{"formula": "trigonal ordered BaI1.5Br0.5", "sg": "P-3m1", "xc": "PBEsol", "enthalpy of formation [eV per atom]": -1.99}
{"formula": "hexagonal CaLiGe", "sg": "P63/mmc", "xc": "PET-OMat-S (machine-learned potential)", "enthalpy of formation [eV per atom]": -0.45}
{"formula": "SnHgSe2", "sg": "P3m1", "xc": "mBEEF", "remark": "doubtful: it includes the strain energy of another functional's geometry", "enthalpy of formation [eV per atom]": -0.17}
{"formula": "cubic ErOs2", "sg": "Fd-3m", "xc": "PET-OMat-S (machine-learned potential)", "enthalpy of formation [eV per atom]": -0.31}
{"formula": "orthorhombic Tl2Ag2SeS", "sg": "Ima2", "xc": "MACE-MPA-0 (machine-learned potential)", "enthalpy of formation [eV per atom]": -0.23}
{"formula": "orthorhombic Cu2HgSnS2Te2", "sg": "Fmm2", "xc": "r2SCAN", "enthalpy of formation [eV per atom]": -0.25}
{"formula": "monoclinic InCuSSe", "sg": "C2/m", "xc": "r2SCAN", "enthalpy of formation [eV per atom]": -0.51}
{"formula": "Li2MgCl2Br2", "sg": "Cmmm", "xc": "LDA", "enthalpy of formation [eV per atom]": -1.93}
{"formula": "cubic AgPd2Zn", "sg": "Fm-3m", "xc": "SCAN", "enthalpy of formation [eV per atom]": -0.31}
{"formula": "monoclinic C7H5Bi", "sg": "Pc", "xc": "r²SCAN+D3(BJ)", "enthalpy of formation [eV per atom]": 0.35}
{"formula": "monoclinic Rb2AuCuTe2", "sg": "C2/m", "xc": "r2SCAN", "enthalpy of formation [eV per atom]": -0.75}
{"formula": "monoclinic ScSeF", "sg": "C2/m", "xc": "r²SCAN+D3(BJ)", "enthalpy of formation [eV per atom]": -2.90}
{"formula": "monoclinic GeSnSTe", "sg": "P2/m", "xc": "PET-OMAD-S (machine-learned potential)", "enthalpy of formation [eV per atom]": -0.23}
{"formula": "cubic Na6PO5Br", "sg": "F-43m", "xc": "RPA@r²SCAN", "remark": "doubtful: it includes the strain energy of another functional's geometry", "enthalpy of formation [eV per atom]": -2.10}
{"formula": "trigonal Zr3TaC2", "sg": "P-3m1", "xc": "MACE-MPA-0 (machine-learned potential)", "enthalpy of formation [eV per atom]": -0.60}
{"formula": "Fe2NiPtGe8", "sg": "Immm", "xc": "PBEsol", "enthalpy of formation [eV per atom]": -0.10}
{"formula": "tetragonal Ti3Cu4", "sg": "I4/mmm", "experimental value": "formation enthalpy = -68 kJ/mol (calorimetry)", "xc": "SCAN", "remark": "doubtful: it includes the strain energy of another functional's geometry", "enthalpy of formation [eV per atom]": -0.18}
{"formula": "orthorhombic MnGeO2", "sg": "Cmc21", "xc": "r²SCAN+rVV10", "enthalpy of formation [eV per atom]": -1.54}
{"formula": "monoclinic Ti2Sn3S5Se5", "sg": "Cm", "xc": "r²SCAN+D3(BJ)", "enthalpy of formation [eV per atom]": -0.85}
{"formula": "MgHg5Te6", "sg": "P3m1", "xc": "HSE06", "remark": "doubtful: it includes the strain energy of another functional's geometry", "enthalpy of formation [eV per atom]": -0.40}
{"formula": "orthorhombic MnFe6Pt", "sg": "Pmm2", "xc": "PET-OMat-S (machine-learned potential)", "enthalpy of formation [eV per atom]": -0.01}
{"formula": "cubic SnTiO3", "sg": "Pm-3m", "case": "initial space group: Pm-3m", "xc": "SevenNet-l3i5+D3(BJ) (machine-learned potential)", "enthalpy of formation [eV per atom]": -2.25}
{"formula": "Nb3Co4Ge4", "sg": "Immm", "xc": "SevenNet-l3i5 (machine-learned potential)", "enthalpy of formation [eV per atom]": -0.40}
{"formula": "cubic LiMgPdPb", "sg": "F-43m", "xc": "RPA@r²SCAN", "remark": "doubtful: it includes the strain energy of another functional's geometry", "enthalpy of formation [eV per atom]": -0.47}
{"formula": "orthorhombic Be2HgZnSeTe3", "sg": "Pmm2", "xc": "r2SCAN", "enthalpy of formation [eV per atom]": -0.46}
{"formula": "triclinic C6H14N2O10", "sg": "P-1", "xc": "HSE06+D3(BJ)", "enthalpy of formation [eV per atom]": -0.59}
{"formula": "monoclinic CaMg5AlGa", "sg": "C2/c", "xc": "optB86b-vdW", "remark": "doubtful: it includes the strain energy of another functional's geometry", "enthalpy of formation [eV per atom]": -0.13}
{"formula": "rhombohedral VTi5Al2", "sg": "R-3m", "xc": "MACE-MPA-0 (machine-learned potential)", "enthalpy of formation [eV per atom]": -0.19}
{"formula": "Cd3Hg2S5", "sg": "Imm2", "xc": "PBEsol", "enthalpy of formation [eV per atom]": -0.44}
{"formula": "triclinic C4H5N3Se5", "sg": "P-1", "xc": "r²SCAN+D3(BJ)", "enthalpy of formation [eV per atom]": 0.18}
{"formula": "rhombohedral La2SnCl2", "sg": "R-3m", "xc": "TPSS", "remark": "doubtful: it includes the strain energy of another functional's geometry", "enthalpy of formation [eV per atom]": -1.63}
{"formula": "Ni2Co3Pd2", "sg": "C2/m", "xc": "MACE-MPA-0 (machine-learned potential)", "enthalpy of formation [eV per atom]": 0.05}